formula; symmetry; system; functional; remark; result; experiment
CrNi2; Pnma; -; DFT-r2SCAN; -; bulk modulus 256 GPa; -
C4H6N4O3S2; P-1, no. 2; -; r2SCAN+D3(BJ); -; electron effective mass m* 2.93 m_e; -
α-SnSe; Pnma, no. 62; +1.5% uniaxial strain along [001], other dimensions held; vdW-DF-C09; -; hole conductivity effective mass (directional harmonic mean) 0.336 m_e; unstrained SnSe (orthorhombic Pnma (layered, black-phosphorus-like)): hole mass = 0.2 m_e (Shubnikov-de Haas oscillations)
TiNi2Al5; I4/mmm, no. 139; -; DFT-HSE06; -; ΔEf -0.6 eV per atom; -
In2B2Al3P7; R3m, no. 160; -; DFT-r2SCAN; -; electron effective mass m* 0.18 m_e; -
SrAg6Si2; P4/mmm, no. 123; on the lattice of CaAg6Si2; DFT-PBEsol; doubtful; "Hill shear modulus 43.67 GPa; VRH-averaged elastic modulus E 115.8 GPa; second-order elastic constant C12 62.84 GPa; second-order elastic constant C33 158.4 GPa; νH 0.325; longitudinal sound velocity vl (polycrystalline) 4.530 km s⁻¹"; -
21H-SiC; -; +2% biaxial strain in the (0001) plane; GFN1-xTB (tight binding); -; electron effective mass m* 0.70 m_e; unstrained SiC (alpha, wurtzite, P63mc): electron mass = 0.6 m_e (300 K)
BaCa3Ge4O12; Pm, no. 6; -2.4% biaxial strain in the (100) plane; DFT-PBEsol; -; mean in-plane normal stress in the tension-positive convention -9.125 GPa; -
Mg6RuS6O2; I4/mmm, no. 139; -; DFT-r2SCAN; -; electron effective mass m* 2.12 m_e; -
Al5N3As2; I4/mmm, no. 139; -; MS-B86bl; doubtful: it includes the strain energy of another functional's geometry; ΔEf -0.2 eV per atom; -
KLaSn2O6; I-42m, no. 121; -1% biaxial strain in the (001) plane; r2SCAN+rVV10; -; calculated minimum vertical band gap 2.560 eV; -
TiMn2S6; C2/m, no. 12; at 4 GPa; r2SCAN-L; -; "near-Fermi-level density of states (DOS, window half-width ≈ 0.2 eV) 0.259 states/eV per atom; spin polarization near the Fermi level -15.77 %; maximum local spin moment 2.711 Bohr magnetons"; -
ZnHfF6; P-31c, no. 163; -; DFT-PBEsol; -; calculated minimum vertical band gap 6.181 eV; -
Ta2NbMo3; I4/mmm, no. 139; -0.75% biaxial strain in the (001) plane; MACE-MPA-0 (machine-learned potential); -; "strain energy Es 3.226 meV atom⁻¹; mean in-plane normal stress in the tension-positive convention -4.075 GPa"; -
PbS; Cmcm, no. 63; -; DFT (LDA); -; mean atomic volume 24 A^3/atom; PbS (Fm-3m): volume = 25.91 Å³/atom (150 K, diffraction)
Al6Te2Se3S; P3m1, no. 156; -; PBEsol+D3; -; hole conductivity effective mass (directional harmonic mean) 0.323 m_e; -
Ta3B2; P4/mbm, no. 127; +0.5% uniaxial strain along [100]; DFT-PBEsol; -; calculated electronic band gap 0.0 eV; -
Fe7Ni; Pmmm; -0.75% biaxial strain in the (001) plane; optPBE-vdW; -; "near-Fermi-level density of states (DOS, window half-width ≈ 0.2 eV) 1.077 states/eV per atom; spin polarization near the Fermi level -23.16 %; maximum local spin moment 2.626 Bohr magnetons"; -
Na2Li2RhO4; C2/m; -; HISS; -; maximum local spin moment 0.693 Bohr magnetons; -
CoCu; P-3m1, no. 164; -; EAM (force field); -; lowest q = 0 optical phonon frequency ν_opt (minus sign if imaginary) 59.09 1/cm; -
Al2NiAg3; C2/m; -; DFT-HSE06; doubtful: it relaxed to a cell whose proportions differ from the given one's by over 8%; calculated electronic band gap 0.0 eV; -
Zr2PdAu3; P4mm, no. 99; -; DFT-r2SCAN; -; mean atomic volume 18 A^3/atom; -
Sr2ScO3F; P4/nmm, no. 129; -; DFT-PBEsol; -; electron effective mass m* 0.45 m_e; -
In2B2NAs3; Amm2, no. 38; -; vdW-DF3-opt1; doubtful; near-Fermi-level density of states (DOS, window half-width ≈ 0.2 eV) 0.400 states/eV per atom; -